[DFT-HSE06] ordered AlP0.5As0.5 (R3m, rhombohedral), +2.25% biaxial (0001) strain at constant perpendicular cell length: computed band gap = 2.2 eV
[HSE06+D3(BJ)] PoCl (C2/m), +2.25% biaxial strain in the (001) plane: computed smallest direct gap = 0.964 eV
[DFT-HSE06] SrSeO4 (I41/a, tetragonal), -2.25% isotropic strain within the (001) plane: computed smallest direct gap = 6.033 eV
[DFT-PBEsol] CsAg2Cl2I (P21/m): bulk modulus K = 11 GPa
[DFT-PBEsol] PbZn3Se2Te2 (Pm): heat of formation = -0.4 eV/atom
[MACE-MPA-0+D3(BJ) (machine-learned potential)] Lu2TaNbO8 (P2): V/N = 12 Å^3/atom
[DFT-PBEsol] CaLaAuNi (Amm2, orthorhombic), lattice parameters set to CaLaIrNi values: density of states within about 0.2 eV of the Fermi energy = 0.740 states/eV per atom, mean Fermi velocity ⟨vF⟩ = 3.577 10⁵ m/s
[PET-MAD-S 1.6 (machine-learned potential)] Sr2GaGe (Amm2): heat of formation = -0.7 eV/atom
[DFT-HSE06] ZrTaSi (P4/nmm, tetragonal): V/N = 18 Å^3/atom
[PET-MAD-S 1.6 (machine-learned potential)] Cs2CaMgP2 (P-4m2, tetragonal): heat of formation = -0.9 eV/atom
[LDA (VWN)] PtMn (P4/mmm): density of states within about 0.4 eV of the Fermi energy = 0.630 states/eV per atom, largest atomic spin magnetic moment = 3.556 μB; vs experimental value: ordered moment 4.3 μB (powder, for Mn, 295 K, neutron diffraction)
[LDA+U] YLuPAsO8 (I-4m2, tetragonal): V/N = 12 Å^3/atom
[DFT-r2SCAN] CoIr3Pt8 (C2/m, monoclinic) (remark: doubtful): Hill shear modulus = 108.5 GPa, isotropic Young's modulus in the Voigt–Reuss–Hill (VRH) scheme = 288.7 GPa, highest Γ-point phonon frequency of the simulation cell = 205.2 cm^-1, energy relative to the composition-weighted average of IrPt2 and CoPt2 in their Immm forms = -22.61 meV atom⁻¹, Hill-averaged Poisson ratio = 0.330, longitudinal wave speed cL in a polycrystal = 4.557 km/s
[r²SCAN+SOC] ScTa3Zr2 (P-62m, hexagonal): V/N = 20 Å^3/atom
[N12-SX] Nb2CrRu (Fm-3m, cubic): density of states within about 0.2 eV of the Fermi energy = 0.244 states/eV per atom
[DFT-PBEsol] Sc2HfLi (P4/mmm, tetragonal) (remark: without LO-TO splitting): highest phonon wavenumber at q = 0 (without LO–TO splitting) = 319 cm^-1
[DFT-r2SCAN] Zn6SnO8 (Fm-3m, cubic): softest optical mode frequency at q = 0 (negative if unstable) = 60.93 cm^-1, mean electronic dielectric constant ε∞ = 4.403, n_avg (long-wavelength limit, mean over directions) = 2.098, ne − no = 0.000
[SCAN] HfRhCuZn (I-4m2, tetragonal): computed band gap = 0.0 eV
[DFT-r2SCAN] Au2ZnSb (R3m, rhombohedral): bulk resistivity × MFP, basal plane = 10.17 10⁻¹⁶ Ω m², c-axis resistivity–mean free path product = 18.30 10⁻¹⁶ Ω m²
[PBEsol+D3(BJ)] B1 CdS (remark: doubtful: the gap is so narrow that the bands may be crossed or inverted): computed smallest direct gap = 2.112 eV; vs experimental value: CdS (P63mc): band gap 2.5 eV
[MACE-MPA-0 (machine-learned potential)] RuCu4Al3 (P3m1, trigonal): Hill shear modulus = 45.01 GPa, isotropic Young's modulus in the Voigt–Reuss–Hill (VRH) scheme = 120.3 GPa, elastic stiffness coefficient c11 = 179.2 GPa, elastic stiffness coefficient c12 = 94.99 GPa, elastic stiffness coefficient c13 = 84.52 GPa, elastic stiffness coefficient c33 = 216.2 GPa
[PET-MAD-S 1.6 (machine-learned potential)] Cd2Si2BiAs3 (C2, monoclinic) (remark: without LO-TO splitting): highest phonon wavenumber at q = 0 (without LO–TO splitting) = 361 cm^-1
[PET-OMat-S (machine-learned potential)] Ga4NAs3 (Pmm2, orthorhombic) (remark: without LO-TO splitting): highest phonon wavenumber at q = 0 (without LO–TO splitting) = 510 cm^-1
[PET-OMat-S (machine-learned potential)] In4AlP3Sb2 (Imm2): Hill shear modulus = 26.18 GPa, isotropic Young's modulus in the Voigt–Reuss–Hill (VRH) scheme = 67.06 GPa, Hill-averaged Poisson ratio = 0.281, HV (empirical estimate) = 3.954 GPa, longitudinal wave speed cL in a polycrystal = 4.262 km/s, vt (polycrystal) = 2.354 km/s
[DFT-HSE06] Ti6Al3CN2 (Cm, monoclinic): density of states within about 0.4 eV of the Fermi energy = 0.353 states/eV per atom, Hill shear modulus = 129.9 GPa, isotropic Young's modulus in the Voigt–Reuss–Hill (VRH) scheme = 307.8 GPa, highest Γ-point phonon frequency of the simulation cell = 703.8 cm^-1, energy relative to the composition-weighted average of Ti2AlN and Ti2AlC in their R3m forms = -10.29 meV atom⁻¹, Hill-averaged Poisson ratio = 0.185
[rev-vdW-DF2] WCrSi2C4 (P3m1, trigonal), lattice parameters set to WMoSi2C4 values: computed band gap = 0.0 eV
[PET-OMAD-S (machine-learned potential)] ordered K0.5Li0.5GaS2 (I-4, tetragonal): Hill shear modulus = 11.95 GPa, isotropic Young's modulus in the Voigt–Reuss–Hill (VRH) scheme = 31.77 GPa, elastic stiffness coefficient c11 = 68.90 GPa, elastic stiffness coefficient c12 = 27.01 GPa, elastic stiffness coefficient c13 = 26.28 GPa, elastic stiffness coefficient c33 = 26.05 GPa
[DFT-r2SCAN] WC-type ZrS: density ρ = 5.717 g/cc, mean nearest-neighbour distance = 2.641 Å, lattice parameter a = 3.457 Å, unit cell dimension c = 3.460 Å, average S-site bond length (6 nearest neighbors) = 2.641 Å; vs experimental value: a = 3.446, c = 3.445 Å (powder)
[DFT-PBEsol] XA-type Ti2CoAl: density of states within about 0.2 eV of the Fermi energy = 1.019 states/eV per atom, mean Fermi velocity ⟨vF⟩ = 1.448 10⁵ m/s, near-EF spin polarization = 98.90 %, largest atomic spin magnetic moment = 1.173 μB
[MACE-MPA-0 (machine-learned potential)] Sc2HfCu (P4/mmm, tetragonal), -0.5% [001] uniaxial strain (remark: without LO-TO splitting): highest phonon wavenumber at q = 0 (without LO–TO splitting) = 174 cm^-1
[DFT-r2SCAN] HfSc3Ni2 (Fmm2): density of states within about 0.2 eV of the Fermi energy = 1.494 states/eV per atom
[optB88-vdW] TlCdRhCl6 (P312, trigonal): conduction-band effective mass = 1.05 m_0